DFT (PBEsol) predicts that VMnFeGa (space group P-43m) has a bulk elastic modulus of 233 GPa.
DFT (r2SCAN) predicts that AgW3 (space group Fm-3m) (remark: doubtful) has a Fermi velocity averaged over the Fermi surface of 2.585 10⁵ m/s.
DFT (PBEsol) gives cubic SrTiO3 (biaxial ε_∥ = -1.2%, (111) plane) a theoretical band gap of 1.84 eV. Experiment gives unstrained SrTiO3 (Pm-3m) a band gap of 3.2 eV (bulk).
DFT (PBEsol) predicts that PtNi7 (space group P-6m2) has an E_f of 0.00 eV atom⁻¹.
mBEEF gives TiMnRuAl (space group F-43m) (two-up, two-down spin sequence) (remark: doubtful: it includes the strain energy of another functional's geometry) an E − E(FM start) of 102.3 meV per Mn atom.
mBEEF gives SrAg2S2 (space group I41/amd) (+0.75% uniaxial deformation along [100]) a theoretical smallest direct gap of 2.704 eV.
SOGGA11 predicts that Pd3Sb2Sn3 (space group R-3m) (remark: doubtful: it relaxed to a cell whose proportions differ from the given one's by over 8%) has a volume per atom of 22.6 Å3/atom.
PET-OMAD-S (machine-learned potential) predicts that BaZn2As2 (space group P-3m1) has a volume per atom of 23.5 Å3/atom. Experiment gives BaZn2As2 (Pnma) a volume of 23.19 Å³/atom (diffraction).
hybrid DFT (HSE06) predicts that CoCuAl (space group P3m1) (remark: doubtful) has an E_f of -0.06 eV atom⁻¹.
DFT (PBEsol) predicts that ordered Cs0.5Rb0.5IO3 (space group Pm) has a volume per atom of 18.7 Å3/atom.
DFT (LDA) gives Nb2AgO6 (space group P-1) (remark: doubtful: it includes the strain energy of another functional's geometry) an E_f of -2.38 eV atom⁻¹.
r2SCAN+rVV10 predicts that TlYbF3 (space group Pm-3m) has a volume per atom of 16.3 Å3/atom.